Computed values

PBE+SOC gives Cs2InYBr6 [Fm-3m] (remark: without LO-TO splitting) a highest phonon wavenumber at q = 0 (without LO–TO splitting) of 174 1/cm. PET-OMat-S (machine-learned potential) gives rocksalt LiF (remark: without LO-TO splitting) a highest phonon wavenumber at q = 0 (without LO–TO splitting) of 253 1/cm. In the lab, it shows a highest zone-centre phonon of 305.2 cm⁻¹. EAM (force field) predicts that CuAl [R-3m, No. 166] (-3% (0001) biaxial strain, out-of-plane dimension fixed) has a strain energy of 32.03 meV per atom and an average in-plane stress (tensile positive) of -14.30 GPa. DFT (PBE) predicts that RuAl2 [Fm-3m, No. 225] has a C44 of 40.38 GPa, a Poisson's ratio (Voigt–Reuss–Hill average) of 0.353, a longitudinal sound velocity vl (polycrystalline) of 5.929 km/s, an aggregate shear-wave velocity VS of 2.826 km/s and a Debye characteristic temperature from elastic data of 368.9 K. When RuAl2 (orthorhombic TiSi2 type, Fddd) is measured, the Debye temperature is 520 K (ceramic, from elastic constants, ultrasonic pulse echo). r2SCAN meta-GGA gives a nanosheet of Bi3AsSe6 (uniaxial ε = +4.8% along the shortest lattice translation) (remark: doubtful) an ionisation energy of 6.2 eV. PW91 gives Sc2Ni2N3I3 [P-6m2] a N(E) within ~0.2 eV of EF of 0.317 states/eV per atom. PET-MAD-S 1.6 (machine-learned potential) gives InAlNSb [P3m1] a C44 of 30.73 GPa, a Poisson's ratio (Voigt–Reuss–Hill average) of 0.312, a longitudinal sound velocity vl (polycrystalline) of 4.586 km/s, an aggregate shear-wave velocity VS of 2.398 km/s and a Debye characteristic temperature from elastic data of 286.9 K. GFN1-xTB (tight binding) gives zincblende Si0.5Sn0.5 (+1% [111] uniaxial strain) a cell volume per atom of 28 A^3/atom. DFT (PBEsol) gives ordered Ba0.5Ca0.5Sb2 [Pm, No. 6] (biaxially strained by -3% in the (100) plane) a largest Sb–ligand distance in the first coordination shell of 3.554 Å and a strain along the (100) plane normal of 3.168 %. DFT (PBE) predicts that In6Se7 [P21/m] (+1% uniaxial strain along [100]) has a cell volume per atom of 27 A^3/atom. In experiments on unstrained In6Se7 (P21), the volume is 25.55 Å³/atom (diffraction). DFT (PBE) gives Co3Ag [Pm-3m, No. 221] a lowest optical phonon frequency at Γ (imaginary shown as negative) of 84.47 1/cm. DFT (PBE) gives beta-CrPO4 (remark: not the ground state) a conduction-band effective mass of 1.09 m0.